Calculated properties

When Sn3PtS7Te in R3m (+2% uniaxial strain along [0001]) is calculated with DFT-HSE06, the volume is 24.5 Å3/atom.
We ran PET-OMat-S (machine-learned potential) on orthorhombic VCo5Ga6 in Immm, no. 71 and found that its volume is 12.4 Å3/atom.
When tetragonal VCrPt6 in P4/mmm, no. 123 (+0.75% biaxial strain parallel to (001)) is calculated with DFT-HSE06, the volume is 15.0 Å3/atom.
We ran DFT-r2SCAN on orthorhombic MgSn3Se3Te in Pmm2, no. 25 and found that its volume is 27.3 Å3/atom.
We ran DFT-PBEsol on hexagonal Zr3PtPdNiCd3 in P-62m, no. 189 and found that its volume is 18.1 Å3/atom.
We ran r2SCAN+D3(BJ) on orthorhombic Li2UO4 in Cmmm, no. 65 and found that its volume is 12.4 Å3/atom. In the lab, Li2UO4 (Pnma) shows a volume of 11.73 Å³/atom (diffraction).
When rhombohedral SiGeSb2Se6 in R-3, no. 148 (0% unlike-species pairs, R-3 ordering) is calculated with rev-vdW-DF2, the volume is 26.6 Å3/atom.
When rhombohedral CS14 in R-3m, no. 166 (at 1.5 GPa) is calculated with MACE-MPA-0+D3(BJ) (machine-learned potential) (remark: doubtful: it relaxed to a cell whose proportions differ from the given one's by over 8%), the volume is 23.2 Å3/atom. In the lab, CS14 (R-3m) at ambient pressure shows a volume of 25.30 Å³/atom (diffraction).
We ran DFT-PBEsol on hexagonal Ti2SnN in P6_3/mmc, no. 194 and found that its volume is 14.2 Å3/atom.
When tetragonal Sr2Zn3Ga4Si in P-4m2, no. 115 is calculated with DFT-PBEsol, the volume is 19.8 Å3/atom.
When orthorhombic Zr3Ga4 in Immm, no. 71 (-1% biaxial strain parallel to (001)) is calculated with MACE-MPA-0 (machine-learned potential), the volume is 18.6 Å3/atom.
When cubic Cs3ReH6 in Fm-3m, no. 225 is calculated with SCAN+rVV10, the volume is 19.4 Å3/atom.